{"formula": "MoRuAl4", "sg": "Cmmm", "xc": "GGA-PBE", "Debye temperature from elastic constants [K]": 365.6}
{"formula": "β-tin elemental silicon", "sg": "I41/amd", "case": "neutral H interstitial defect, 32-atom supercell, elemental reference states", "xc": "MACE-MPA-0 (machine-learned potential)", "formation enthalpy [eV]": 0.66}
{"formula": "In4GaSb4As", "sg": "Imm2", "xc": "GGA-PBEsol", "volume [Å3/atom]": 32.0}
{"formula": "CdCl2 (cadmium dichloride)", "sg": "R-3m", "case": "two-dimensional structure, thickness 1 layer", "xc": "HSE06@PBE", "E_vac − E_VBM [eV]": 8.92}
{"formula": "InTeI", "sg": "P21/c", "experiment": "volume 38.96 Å³/atom (diffraction)", "xc": "PBE+D3(BJ)", "volume [Å3/atom]": 35.2}
{"formula": "HfSnS2Se2", "sg": "P2/m", "xc": "MACE-MPA-0+D3(BJ) (machine-learned potential)", "lowest zone-center optical phonon frequency (negative if imaginary) [cm⁻¹]": 55.92}
{"formula": "In5P2As2Sb", "sg": "I-4m2", "case": "(100) surface, 6.5 Å film", "xc": "GGA-PBE", "electron affinity χ [eV]": 4.49}
{"formula": "Li2AuGe", "sg": "F-43m", "case": "neutral Li vacancy (next to 4 Ge and 4 Li), 32-atom cell", "xc": "r²SCAN", "average outward displacement of the defect's nearest neighbors [Å]": -0.147, "largest displacement magnitude among host-lattice atoms [Å]": 0.240}